With PET-OMat-S (machine-learned potential), we obtain for Ti2WMoC4 [C2/m] (remark: without LO-TO splitting) a highest-frequency Γ mode without LO–TO splitting of 694 cm-1.

With r2SCAN, we obtain for trigonal AcRuCoO₆ [P312, No. 149] a length of lattice vector a of 5.064 Å, a unit-cell edge length c of 5.308 Å, a D_calc of 6.803 g cm⁻³ and a ⟨dNN⟩ of 1.952 Å.

With SevenNet-l3i5 (machine-learned potential), we obtain for cubic Co₇Ge [Fm3̄m, No. 225] (remark: without LO-TO splitting) a highest-frequency Γ mode without LO–TO splitting of 280 cm-1.

Calculations on monoclinic hafnium trisulphide (HfS₃) [P2₁/m, No. 11] (+3% uniaxial strain parallel to [100]) with r²SCAN+D3(BJ) yield a V/N of 20.7 Å^3/atom.

Calculations on hexagonal Hf₃RhCo₂Al₃ [P6̄2m, No. 189] with PBEsol yield a calculated bandgap of 0.00 eV.

Calculations on tetragonal Ca₂InBi₅ [I4/mmm, No. 139] with HSE06 yield an E_f of -0.40 eV atom⁻¹.

With SOGGA, we obtain for monoclinic C₂₆H₁₂Br₄GaS₁₄ [P2₁/m, No. 11] (biaxial ε∥ = +0.8%, (001) plane) a density of states N(E) averaged over approximately EF ± 0.4 eV of 0.057 states/eV per atom.

With HSE06, we obtain for orthorhombic TaVGe [Imma, No. 74] a V/N of 14.9 Å^3/atom.

Calculations on tetragonal Rb₂Cu₂TiS₄ [P4₂/mcm, No. 132] (biaxial ε∥ = -0.5%, (001) plane) with r2SCAN yield a hole conductivity effective mass (directional harmonic mean) of 0.875 mₑ, an E_strained − E_unstrained of 0.386 meV/atom and a mean in-plane stress σ∥ (positive = tensile) of -0.431 GPa.

Calculations on monoclinic Ti₃Si₅Ge [C2, No. 5] (-0.75% uniaxial strain parallel to [100]) with PBEsol yield a V/N of 14.0 Å^3/atom.

In experiments on LiNbS2 (P63/mmc), the volume is 15.49 Å³/atom (diffraction). With PBEsol, we obtain for hexagonal LiNbS₂ [P6̄m2, No. 187] a V/N of 15.8 Å^3/atom.

Calculations on orthorhombic ordered Cd₀.₆Hg₀.₄S₀.₈Te₀.₂ [Imm2, No. 44] with Stillinger-Weber (force field) (remark: without LO-TO splitting) yield a highest-frequency Γ mode without LO–TO splitting of 374 cm-1.